Simulation summary

Crystal  Space group  Case  Method  Remark  Result  observed
tetragonal scheelite VBiO4  -  Hf_Bi center, on 1 of 4 sublattice sites  PBEsol+U  -  net spin moment of the cell 1.001 μB; largest spin moment on one atom 0.946 μB  -
CuMgO3  #148  (0001)-oriented surface, 9.1 Å thick film  r²SCAN+D3(BJ)  -  net magnetic moment 0.2 μB/atom  -
CdHg3I5Br3  Pmm2  -  DFT (LDA)  -  energy of mixing from CdHg3I8 and CdHg3Br8 in the Pmm2 structure 1.630 meV/atom  -
ordered Mg0.25Zn0.75S0.5Se0.5  #156  (11-20)-oriented surface, 6.0 Å thick film  DFT-r2SCAN  -  ionization energy 6.2 eV  -
PbGe3S4  -  isolated sheet  DFT (LDA)  -  highest zone-centre vibration of the computed cell 351.0 cm⁻¹  -
AlGaIn4AsP5  #8  -  DFT-PBEsol  doubtful: it includes the strain energy of another functional's geometry  energy of mixing from In4GaAlAs6 and In4GaAlP6 in the Cm structure 6.714 meV/atom  -
ordered Sn0.5Ge0.5Se0.5Te0.5  #26  isolated sheet, 1-layer-thick film  rev-vdW-DF2  doubtful  ionization energy 4.3 eV  -
Al8P3As5  R3m  neutral Al vacancy (site 3 of 8), 48-atom cell  DFT-PBEsol  doubtful: the moment doesn't fit the electron count, so bands are partly filled on this k-mesh  net spin moment of the cell 1.667 μB; largest spin moment on one atom 0.176 μB  -
9R-ZnS  #160  (11-20)-oriented surface, 3.8 Å thick film  DFT (LDA)  -  surface energy 0.5 J/m2  -
fcc Ni  -  (111)-oriented surface, 13.8 Å thick film  DFT (LDA)  -  calculated band gap 0.0 eV  bulk Ni (Fm-3m): band gap 0 eV (a metal, no gap)
AgCaGe  #189  -  TPSS  -  density of states within about 0.4 eV of the Fermi level 0.532 states/eV per atom  -
tetradymite (Bi2Te2S)  R-3m  -  LDA (VWN)  doubtful: the gap is so narrow that the bands may be inverted  mean electron effective mass 0.07 m_e  -